DFT results

When Hg2MgPd5 (space group I4/mmm, #139) is calculated with PBEsol, the atomic volume is 16.0 Å3/atom.
We ran PBEsol on NiCoSn4 (space group I422) and found that its ΔH_f is -0.18 eV atom⁻¹.
When Ga2NiPtZr8 (space group P422, #89) is calculated with PBEsol (remark: without LO-TO splitting), the maximum zone-center phonon frequency (no LO-TO splitting) is 235 1/cm.
We ran r2SCAN+rVV10 on AsC2PbV4 (space group P-6m2, #187) and found that its DOS within ~0.2 eV of E_F is 0.690 states/eV per atom.
When zinc-blende MgSe (space group F-43m) is calculated with r2SCAN, the strong-absorption onset (α = 10 μm⁻¹) is 4.530 eV, the reflectance (589 nm) is 14.14 %, the refractive index at 589 nm is 2.206, the Im(ñ) at 589 nm is 0.000, the refractive index at 193 nm is 1.938 and the Im(ñ) at 193 nm is 1.802. When MgSe (rock salt, Fm-3m) is measured, the refractive index is 2.44 (at 589 nm).
We ran PET-MAD-S 1.6 (machine-learned potential) on Ba4BiITe2 (space group I4/mmm, #139) (remark: without LO-TO splitting) and found that its maximum zone-center phonon frequency (no LO-TO splitting) is 104 1/cm.
We ran LDA on Ta2Mo5 (space group C2/m) (remark: doubtful: it includes the strain energy of another functional's geometry) and found that its ΔH_f is -0.12 eV atom⁻¹.
We ran r2SCAN on InMnOSe (space group P4/nmm, #129) and found that its ρ_calc is 5.211 g/cm3, its mean nearest-neighbour distance is 2.375 Å, its cell parameter a is 4.054 Å, its lattice constant c is 10.27 Å and its average distance from the In site to its 8 nearest neighbors is 2.936 Å.
When C16 Al2Cu ((100)-plane biaxial strain: +1.2%) is calculated with HSE06, the atomic volume is 15.0 Å3/atom. Experiment gives unstrained Al2Cu (I4/mcm) a volume of 14.96 Å³/atom (diffraction).
When AgCu (space group P4/mmm) (-2.25% uniaxial strain along [110]) is calculated with PET-OMat-S (machine-learned potential), the strain energy E_s is 1.033 meV/atom and the σ_uniaxial (tensile > 0) is -0.982 GPa.
We ran MGGAC on AuScSe2 (space group P3m1) and found that its harmonic mean of the directional hole effective masses is 0.567 m0.
We ran LDA on AlV2 (space group Cmcm, #63) and found that its ΔH_f is -0.14 eV atom⁻¹.
We ran SCAN on BiCuS2SeSr (space group Cmcm, #63) (remark: doubtful: it includes the strain energy of another functional's geometry) and found that its ΔH_f is -0.98 eV atom⁻¹.
We ran EAM (force field) on hcp Ru (space group P63/mmc) (+3.38% shear strain between [1-100] and [0001]) and found that its strain energy E_s is 9.673 meV/atom and its shear stress is 6.814 GPa.
When HfMn2P2 (space group I4/mmm) is calculated with PBEsol, the atomic volume is 12.8 Å3/atom.
When Ag2CdS2Se2Si (space group C2, #5) (under uniaxial strain of -1.6% in the [010] direction) is calculated with HSE06, the atomic volume is 24.0 Å3/atom.
We ran PBEsol on BeSe2 (space group Pnnm, #58) and found that its atomic volume is 17.3 Å3/atom.
We ran PBEsol on FePd (space group Pmma, #51) and found that its cell parameter a is 4.311 Å, its b lattice parameter is 2.665 Å, its lattice constant c is 4.589 Å, its ρ_calc is 10.22 g/cm3 and its mean nearest-neighbour distance is 2.612 Å.
When YPdGa (space group P-62m) (-2.4% biaxial strain in the (0001) plane) is calculated with AM05 (remark: doubtful), the DOS within ~0.2 eV of E_F is 0.688 states/eV per atom.
When FeO4V (space group C2/m, #12) is calculated with AM05 (remark: not the ground state), the DOS within ~0.4 eV of E_F is 0.462 states/eV per atom, the spin polarisation of the electronic states near the Fermi level is -43.74 % and the largest atomic spin magnetic moment is 3.698 μB. Experiment gives FeO4V (P-1) an ordered moment of 4.51 μB (for Fe, the largest of three sites, along the ellipse's major axis, at 2 K, by neutron diffraction).
When Co3FeSc2 (space group R-3m, #166) is calculated with r2SCAN, the polycrystalline shear wave velocity is 2.562 km/s and the Debye temperature from elastic constants is 357.2 K.
When As3Sr2Zn2 (space group C2/m, #12) ((001)-plane biaxial strain: -1.2%) is calculated with r2SCAN, the longest Sr–X distance (X = first-shell neighbor) is 3.440 Å and the strain perpendicular to the (001) plane is 0.818 %.
When C6H5ClN2 (space group P-1, #2) (under 2 GPa) is calculated with PET-OMat-S+D3(BJ) (machine-learned potential) (remark: without LO-TO splitting), the maximum zone-center phonon frequency (no LO-TO splitting) is 3187 1/cm.
When CHf6 (space group P-31m, #162) is calculated with PET-OMAD-S (machine-learned potential) (remark: without LO-TO splitting), the maximum zone-center phonon frequency (no LO-TO splitting) is 576 1/cm.